Crystal & Symmetry & Case & Functional & Result & observed \\
\hline
Li2MnTa3O8 & R3m & +1% uniaxial strain along [0001] & GGA-PBEsol & DOS within ~0.4 eV of E_F 0.285 states/eV per atom; spin polarisation of the electronic states near the Fermi level 5.91 %; maximum local spin moment 4.142 μB; total energy per atom referenced to zero strain 0.312 meV atom⁻¹; uniaxial stress (tension positive) 1.245 GPa & - \\
ordered PbZr0.5Ti0.5O3 & #25 & - & GGA-PBE & ΔE_f -2.39 eV per atom & - \\
Cd2Se2SnTe & #71 & fixed SnGe2Se2Te cell & TPSS & DOS within ~0.2 eV of E_F 0.199 states/eV per atom & - \\
NbMoS4 & R3m & - & GFN1-xTB (tight binding) & mean atomic volume 16.8 A^3/atom & - \\
breithauptite (nickel antimonide) & #194 & [0001] axis strained uniaxially by +1% & GGA-PBEsol & mean atomic volume 16.9 A^3/atom & unstrained NiSb (P63/mmc): volume 17.22 Å³/atom (diffraction) \\
ordered Hf0.25Zr0.5Ti0.25O2 & #10 & (001) plane strained biaxially by -1% & GGA-PBEsol & total energy per atom referenced to zero strain 2.227 meV atom⁻¹; average of the two in-plane principal stresses (tension taken as positive) -2.965 GPa & - \\
WAg & Cmmm & - & SCAN & DOS within ~0.2 eV of E_F 0.626 states/eV per atom; Fermi velocity averaged over the Fermi surface 6.112 10⁵ m/s & - \\
bismuth telluride (Bi2Te3) & #166 & - & PBE+D3(BJ) & elastic stiffness constant C33 50.51 GPa; elastic stiffness constant C44 35.51 GPa; VRH Poisson's ratio 0.244 & C33 47.68 GPa (single crystal, 300 K, sound velocity), C44 25 GPa (Brillouin scattering near the c axis) \\